r²SCAN predicts that monoclinic FeZrF6 (C2/m) has a formation energy per atom of -3.39 eV/atom. r2SCAN+rVV10 gives KRh2Sb2 (I4/mmm) a volume per atom of 24.6 Å³/atom. r²SCAN predicts that chalcopyrite MgSiN2 (I-42d) has a calculated direct band gap of 4.28 eV. When MgSiN2 (Pna21) is measured, the smallest direct gap is 6.35 eV (film, optical transmittance). r²SCAN gives LiFeAlSi (F-43m) (no spin) a bulk modulus K of 141 GPa. r²SCAN predicts that tetragonal LuZrPt2Pb (P4_2/mnm) (without spin polarization) has a ρ of 13.97 g/cm³, a crystal binding energy relative to isolated atoms of 5.87 eV/atom and a DOS at the Fermi level of 0.447 per eV per atom. GGA-PBE gives rhombohedral NaYO2 (R-3m) a volume per atom of 14.2 Å³/atom. In experiments on NaYO2 (C2/c), the volume is 13.62 Å³/atom (diffraction). r²SCAN predicts that cubic Ac3Ni3Bi4 (I-43d) has a volume per atom of 26.6 Å³/atom. GGA-PBE gives hexagonal U5IrTe3 (P6_3/mcm) a ρ of 13.30 g/cm³, an E_hull (compound itself excluded from the hull) of 135 meV per atom, a crystal binding energy relative to isolated atoms of 5.45 eV/atom and a DOS at the Fermi level of 2.51 per eV per atom. r²SCAN predicts that LaGaO3 (Pm-3m) has a ρ of 7.31 g/cm³ and a crystal binding energy relative to isolated atoms of 5.98 eV/atom. When LaGaO3 (perovskite, Pnma) is measured, the density is 7.208 g/cm³ (from unit-cell volume). r²SCAN predicts that rhombohedral TlSbTe2 (R-3m) has a bulk modulus K of 33 GPa. HSE gives orthorhombic Ba2PtSn (Cmcm) a calculated VBM–CBM gap of 0.00 eV. r²SCAN gives orthorhombic Ca2MnPtSi (Cmcm) a ρ of 5.51 g/cm³, an E_hull (compound itself excluded from the hull) of 47 meV per atom, a crystal binding energy relative to isolated atoms of 4.25 eV/atom and a DOS at the Fermi level of 0.20 per eV per atom. r²SCAN gives hexagonal NaH (P6_3/mmc) a ρ of 1.22 g/cm³ and a crystal binding energy relative to isolated atoms of 1.96 eV/atom. Measurements on NaH (Fm-3m) find a density of 1.39 g/cm³ (298 K) and a cohesive energy of 1.98 eV per atom. r²SCAN predicts that monoclinic GdPt5B2 (C2/m) has a ρ of 15.90 g/cm³, an E_hull (compound itself excluded from the hull) of 107 meV per atom, a crystal binding energy relative to isolated atoms of 6.21 eV/atom and a DOS at the Fermi level of 0.33 per eV per atom. r2SCAN with independent particles and HSE06's gap, at long wavelengths predicts that HfO2 (P42/nmc) (gap: HSE06, wavelength: 589, thickness: 500) has a n(0) (IPA) of 2.10 and a long-wavelength birefringence in the independent-particle approximation of 0.087. When HfO2 (phase not stated) is measured, the refractive index is 2.08 (at 600 nm, 298 K). the RPA on formation and cohesion (on PBEsol's orbitals) predicts that SrPd3Al2 (P6/mmm) has a formation energy E_f at the RPA level of -0.86 eV/atom and a RPA atomization energy per atom of 3.95 eV/atom. r2SCAN+rVV10 gives rhombohedral Li2HgSc2Te5 (R3m) a formation energy per atom of -1.11 eV/atom. r2SCAN+U gives Na2FeScO4 (R-3m) a volume per atom of 11.1 Å³/atom. r2SCAN+rVV10 predicts that RbAs (P21/c) has a ρ of 3.99 g/cm³, an E_hull (compound itself excluded from the hull) of -22 meV per atom and a crystal binding energy relative to isolated atoms of 2.52 eV/atom. GGA-PBE predicts that perovskite BaUO3 (Pnma) has a calculated VBM–CBM gap of 0.00 eV. r2SCAN+rVV10 predicts that Fe2SeS (P4mm) has a site magnetic moment (max.) of 2.96 μB, a magnetic polarization J of 0.00 T and a magnetic energy difference ΔE = E_other − EFM (lowest-energy other order) of -358 meV per magnetic atom. r²SCAN predicts that tetragonal CuNiS2 (P4_2/mmc) has a ρ of 4.73 g/cm³, an E_hull (compound itself excluded from the hull) of 38 meV per atom, a crystal binding energy relative to isolated atoms of 3.97 eV/atom and a DOS at the Fermi level of 0.40 per eV per atom. r²SCAN gives monoclinic BaBiBS4 (C2/m) a ρ of 4.50 g/cm³, an E_hull (compound itself excluded from the hull) of -4 meV per atom and a crystal binding energy relative to isolated atoms of 4.30 eV/atom. a study of an altermagnet's splitting in HSE06 (with r2SCAN's k-mesh correction) predicts that monoclinic Ca2MnOsO6 (P2_1/c) has an average altermagnetic spin splitting (HSE06) of 0.028 eV. r²SCAN predicts that trigonal KAu2CrF6 (P-31m) has a μ_0M (r2SCAN) of 0.00 T. r²SCAN predicts that tetragonal TaSi2 (I4/mmm) has a volume per atom of 14.5 Å³/atom. In the lab, TaSi2 (P6422) shows a volume of 14.47 Å³/atom (diffraction). HSE predicts that monoclinic AlSeI (P2_1/m) has a calculated VBM–CBM gap of 2.47 eV. r²SCAN predicts that tetragonal Fe11Co3Ir2 (P4/mmm) has a ρ of 10.08 g/cm³, an E_hull (compound itself excluded from the hull) of 11 meV per atom, a crystal binding energy relative to isolated atoms of 5.15 eV/atom and a DOS at the Fermi level of 0.39 per eV per atom. r²SCAN gives monoclinic BaLu2O4 (P2/c) a ρ of 7.50 g/cm³ and a crystal binding energy relative to isolated atoms of 6.66 eV/atom. r2SCAN+rVV10 gives tetragonal Cs2AgF6 (I4/mmm) a volume per atom of 19.6 Å³/atom. r²SCAN gives HgCo2O4 (Fd-3m) a volume per atom of 10.6 Å³/atom. r²SCAN gives tetragonal BaYCo4P4 (P4/mmm) (remark: the magnetic order is undecided) a net magnetic moment μ of 0.30 μB per atom.